Computed values

Formula  Symmetry  Case  experiment  Theory  Remark  Result
δ-MoN  P63mc  neutral Mo vacancy (site 2 of 2), 32-atom cell  -  revPBE  -  DOS within ~0.4 eV of E$_F$ 0.437 states/eV per atom
tetragonal Ba$_4$F$_4$ICl$_3$  I4mm  -  -  GGA-PBEsol  -  frequency of the highest optical mode at Γ in the computed cell 282.4 cm-1; formation energy referenced to the P4/nmm phases of BaFI and BaFCl 28.26 meV/atom
tetragonal InBi(100) surface  P4/nmm  7.5 Å thick layer  -  WC  doubtful: it includes the strain energy of another functional's geometry  surface energy 0.50 J m⁻²
trigonal ordered Hf$_{0.75}$Zr$_{0.25}$Se$_2$  P$\bar{3}$m1  2D form, 1 ML  -  DFT-LDA  -  calculated minimum vertical band gap 0.405 eV
orthorhombic CaZrTe$_3$  Pnma  -  -  GGA-PBEsol  doubtful  volume 29.8 A^3/atom
tetragonal HfVSi  P4/nmm  Al atom occupying a Si lattice site, 1/8 substitution  -  r²SCAN  -  substitution energy E$_{sub}$ 1.69 eV
BN  -  neutral vacancy on the N sublattice in a sheet, supercell of 32 atoms  -  GGA-PBE  -  E$_{vac}$ − E$_{VBM}$ 3.15 eV
Ni3Si  Pm-3m  -  -  GGA-PBE  doubtful  DOS within ~0.4 eV of E$_F$ 0.511 states/eV per atom
rhombohedral YAl$_3$O$_6$  R3  neutral vacancy on the O sublattice (4-fold site), supercell size: 40 atoms, reference: pure elements  -  GGA-PBE  doubtful: it includes the strain energy of another functional's geometry  E$_f$ 6.18 eV
RbCl  Pm-3m  -  RbCl (Fm-3m): volume = 35.60 Å³/atom (diffraction)  PBEsol+D3  -  volume 28.8 A^3/atom
trigonal WSiC$_2$  P3m1  -  -  GGA-PBE  -  DOS within ~0.2 eV of E$_F$ 0.269 states/eV per atom; avg. Fermi velocity v$_F$ 4.619 10⁵ m/s
orthorhombic TiRu$_2$IrO$_8$  Cmm2  neutral vacancy on the Ru sublattice (site 1 of 2), supercell of 24 atoms  -  GGA-PBEsol  -  DOS within ~0.4 eV of E$_F$ 0.604 states/eV per atom
CrMn2Se3  Immm  -  -  GGA-PBEsol  -  cell length a 3.707 angstrom; unit-cell parameter b 5.260 angstrom; c-axis length 11.12 angstrom; crystal density 6.111 g/cm^3; mean distance to the closest neighbouring atom 2.604 angstrom; minimum interatomic distance 2.592 angstrom
cubic ordered Ta$_{0.25}$Nb$_{0.75}$(110) surface  Fm$\bar{3}$m  9.3 Å thick layer  -  MACE-MPA-0 (machine-learned potential)  -  surface energy 2.07 J m⁻²
tetragonal HfZrTiGeO$_8$  I$\bar{4}$  -  -  SevenNet-0 (machine-learned potential)  doubtful: the cell and its end members may not have kept one structure  formation energy referenced to the I$\bar{4}$ phases of HfZrTi$_2$O$_8$ and HfZrGe$_2$O$_8$ -4.397 meV/atom
In  -  (110)-oriented slab, thickness of about 13 Å, with substitution of the outermost In by Ag  -  PW91  -  calculated energy band gap 0.00 eV
tetragonal W$_2$CrReO$_{12}$  I4/mmm  -  -  GGA-PBE  -  formation enthalpy -1.78 eV atom⁻¹
half-Heusler LiZnAs  -  -  -  BLYP  -  G$_H$ 34.80 GPa; E$_{Hill}$ 83.48 GPa; single-crystal elastic constant C11 89.50 GPa; single-crystal elastic constant C12 24.65 GPa; single-crystal elastic constant C44 36.48 GPa; polycrystalline Poisson's ratio ν (Hill average) 0.199
rutile SnO$_2$  P4$_2$/mnm  neutral vacancy on the Sn sublattice, Sn-rich environment, 24 atoms per supercell  -  GGA-PBEsol  -  E$_f$ 12.43 eV
orthorhombic ordered RuP$_{0.5}$Sb$_{0.5}$(010) surface  Pmn2$_1$  19.4 Å thick layer  -  r2SCAN+SOC  -  DOS within ~0.2 eV of E$_F$ 0.614 states/eV per atom
WTiMo2Te8  Cm  neutral Mo vacancy, 24-atom cell, from the pure elements  -  PET-OMAD-S (machine-learned potential)  doubtful: it includes the strain energy of another functional's geometry  E$_f$ 2.97 eV
trigonal TiMoC(11$\bar{2}$0) surface  P3m1  6.0 Å thick layer  -  GGA-PBE  -  workfunction 3.54 eV
monoclinic ordered In$_{0.25}$Ga$_{0.25}$Al$_{0.5}$P(010) surface  Cm  9.8 Å thick layer  -  HSE06@PBE  -  E$_{vac}$ − E$_{CBM}$ 4.23 eV
orthorhombic FePI  Pmn2$_1$  neutral Fe on the P site, supercell of 24 atoms  -  DFT-LDA  -  maximum site-projected spin moment 2.482 Bohr magnetons
hcp Al  P6$_3$/mmc  neutral vacancy, supercell size: 48 atoms, reference: pure elements  Al (fcc, Fm-3m): vacancy formation energy = 0.67 eV  r²SCAN  doubtful: it includes the strain energy of another functional's geometry  E$_f$ 0.61 eV
monoclinic InAlO$_3$(010) surface  Cc  12.1 Å thick layer  -  GGA-PBEsol  -  E$_{vac}$ − E$_{VBM}$ 6.61 eV
LiSr4Mg  I422  neutral Sr-on-Mg antisite, 24-atom cell  -  GGA-PBEsol  -  mean outward relaxation of the nearest neighbours around the defect 0.141 angstrom; maximum host-atom displacement Δr$_{max}$ 0.145 angstrom
Ti6CN5  Cmmm  neutral B interstitial, 24-atom cell, from the pure elements  -  GGA-PBE  -  E$_f$ 4.56 eV
trigonal ordered Mg$_{0.25}$Zn$_{0.75}$O  P3m1  Cu atom occupying a Mg lattice site, 1/4 substitution  Mg0.25Zn0.75O (alloy, wurtzite, P63mc): band gap = 3.8 eV (film, 300 K, optical absorption)  HSE  doubtful  calculated widest gap in the density of states around E$_F$ 2.773 eV
triclinic GeCSi$_4$  P$\bar{1}$  -  -  PET-OMAD-S (machine-learned potential)  -  G$_H$ 67.07 GPa; E$_{Hill}$ 167.1 GPa; frequency of the highest optical mode at Γ in the computed cell 730.8 cm-1; polycrystalline Poisson's ratio ν (Hill average) 0.245; calculated Vickers hardness (empirical relation) 10.13 GPa; v$_L$ (polycrystal) 7.788 km/s
hexagonal ordered Sn$_{0.5}$Ge$_{0.5}$(11$\bar{2}$0) surface  P6$_3$mc  hydrogen-terminated film, 4.3 Å thick  -  PW91  -  E$_{vac}$ − E$_{CBM}$ 2.93 eV
zinc-blende GaN(110) surface  F$\bar{4}$3m  9.5 Å thick layer  GaN (P63mc): ionisation energy = 7.5 eV (p-type; sum of electron affinity and band gap)  GGA-PBEsol  -  E$_{vac}$ − E$_{VBM}$ 5.83 eV